DFT results

HSE06+D3 run on tetragonal AgGaS2 finished: enthalpy of formation = -0.6 eV per atom [experiment: formation enthalpy = -302.8 kJ/mol (298 K, EMF)]
r²SCAN run on SrNdNi2Ge4(113) surface (Amm2), no spin finished: γ_surf = 1.0 J m-2
r²SCAN run on Pt7Ag (Fm-3m) finished: net spin moment = 0.0 μB per atom
r²SCAN run on MoNiP2(11-28) surface (P6_3/mmc), no spin finished: γ_surf = 1.7 J m-2
r²SCAN run on In5As3S3(121) surface (Pmm2) finished: γ_surf = 0.5 J m-2
r²SCAN run on Zr15MnSi16 (C2) (remark: the magnetic order is undecided) finished: maximum local moment m_max = 3.77 μB, μ_0M = 0.08 T, absolute value of the spin polarization at E_F = 9 %, magnetic energy difference ΔE = E_other − E_FM (lowest-energy other order) = 19 meV per magnetic atom
r²SCANh run on Mg8Hg4Zn4SeS15 (Cm) finished: net spin moment = 0.0 μB per atom
r²SCAN run on ordered Hf0.4Ti0.6SnO3 (Pmm2) finished: volume = 14 Å³/atom
r²SCAN+rVV10 run on SiTe (R-3m) finished: ρ = 5.00 g/cc, E_coh per atom = 3.61 eV per atom, electronic DOS g(E_F) = 0.068 per eV per atom
HSE06 run on CuCd2GaS4 (I-4) finished: calculated direct gap E_g^dir = 1.83 eV, calculated E_gap with SO coupling = 1.82 eV
r²SCAN run on Sr2NiTeO6 (P-1) finished: calculated electronic band gap = 2.2 eV [experiment: Sr2NiTeO6 (C2/m): band gap = 3.71 eV (powder, 298 K, diffuse reflectance)]
r²SCAN+rVV10 run on half-Heusler ThNiSn(310) surface, no spin finished: γ_surf = 1.7 J m-2
r²SCAN run on AlB2-type GdB2 finished: volume = 12 Å³/atom
r²SCAN run on CsBaPS4 (Pnma) finished: enthalpy of formation = -1.4 eV per atom
r²SCAN run on Sm3InC (Pm-3m) finished: volume = 26 Å³/atom
r²SCAN+U run on Cu4Mo5O17 (P-1) finished: volume = 12 Å³/atom [experiment: volume = 12.15 Å³/atom (diffraction)]
RPBE run on Ti6C3N2H(131) surface (C2/m) (remark: on (131), next to C and Ti) finished: dissociative adsorption barrier of gas-phase H2 (RPBE) = 0.45 eV, RPBE transition-state energy for H2 dissociation = 0.45 eV, RPBE energy of H2 fragments coadsorbed on neighboring sites = 0.25 eV
r²SCAN run on Fe5Be (Cmmm) finished: volume = 11 Å³/atom
r²SCAN run on Nb2Be3Al(20-21) surface (P6_3/mmc) finished: γ_surf = 2.5 J m-2
r²SCAN run on Ta4Ni2C(211) surface (Fd-3m), no spin finished: γ_surf = 3.1 J m-2
r²SCAN+rVV10 run on Ba3MgTl (Pmc2_1) finished: rigidity modulus = 6 GPa, Young's modulus = 17 GPa
r²SCAN run on PdSi15B8P8 (C2) finished: volume = 15 Å³/atom
r²SCAN run on BaGa(BO3)F2(0001) surface (P6_3/m) finished: γ_surf = 0.6 J m-2
HSE06 run on Cu3SbS3 (P212121) finished: calculated direct gap E_g^dir = 2.19 eV, calculated E_gap with SO coupling = 1.94 eV [experiment: Cu3SbS3 (I-43m): band gap = 1.0 eV (approximate); Cu3SbS3 (phase not stated): band gap = 1.83 eV (approximate value)]